r2SCAN0 run on ZrTiO4 [Pmma], (100) surface, 5.8 Å film finished: theoretical band gap = 4.86 eV; vs experiment: bulk ZrTiO4 (alloy, Pbcn): band gap 3.65 eV (diffuse reflectance at room temperature)
PBE+D3(BJ) run on WMoS2Te2 [Cm] finished: theoretical band gap = 0.45 eV
DFT-PBE run on HfGe2, (001) thin film, thickness: approx. 9 Å finished: theoretical band gap = 0.00 eV
HSEsol run on cubic perovskite SrSnO3 finished: theoretical band gap = 3.11 eV; vs experiment: SrSnO3 (orthorhombic perovskite, Pnma): band gap 4.27 eV (indirect)